compound & space group & system & method & remark & result & experimental value \\
\hline
Rh₃CuZn₂ & - & (010) film, thickness ≈ 13 Å, indexed as {110} in the underlying cubic cell, Ni substituted for the outermost Cu & DFT-HSE06 & doubtful & work function 4.61 eV & - \\
(0001)-oriented TiCu₃ surface & No. 194 & d_slab = 8.3 Å & DFT-r2SCAN & - & avg. NN distance rNN 2.563 Å; vertical distance between the film's topmost and bottommost nuclei 6.231 Å; min. internuclear distance 2.556 Å & - \\
ZnAl2Se4 & P-42m & - & LC-ωPBE & - & calculated max. energy gap near EF 7.933 eV; calculated energy gap between occupied and unoccupied states 7.933 eV & ZnAl2Se4 (I-4): band gap = 3.52 eV (13 K, optical energy gap) \\
FePd₆Au₅ & No. 65 & - & DFT-PBEsol & - & DOS near EF (about ±0.4 eV) 0.722 states/eV per atom; spin polarization near EF -27.83 %; G_Hill 50.10 GPa; VRH Young's modulus 138.1 GPa; largest local spin magnetic moment μ_spin 3.386 Bohr magnetons; Poisson's ratio (Voigt–Reuss–Hill average) 0.379 & - \\
LaTiNbO₆ & No. 5 & fluorine substitutional on oxygen (site 2 of 6), sublattice concentration 1/24 & SOGGA & - & net spin magnetic moment per cell 0.999 Bohr magnetons; largest local spin magnetic moment μ_spin 0.475 Bohr magnetons & - \\
nickel disulphide & - & (100) film, approximately 9 Å thick & DFT-HSE06 & - & work function 5.31 eV & - \\
IrRh₅Pt₂Al₈ & No. 69 & - & MS-PBEl & doubtful: it includes the strain energy of another functional's geometry & mixing enthalpy with respect to Pmmm Rh₃PtAl₄ and Pmmm Ir₃PtAl₄ -3.242 meV atom⁻¹ & - \\
Ag6SiSO8 & I41/amd & Nb substituting for Ag (5-fold site), 1 in 12 & r2SCAN+D3(BJ) & doubtful: the moment doesn't fit the electron count, so bands are partly filled on this k-mesh & net spin magnetic moment per cell 1.859 Bohr magnetons; largest local spin magnetic moment μ_spin 0.591 Bohr magnetons & - \\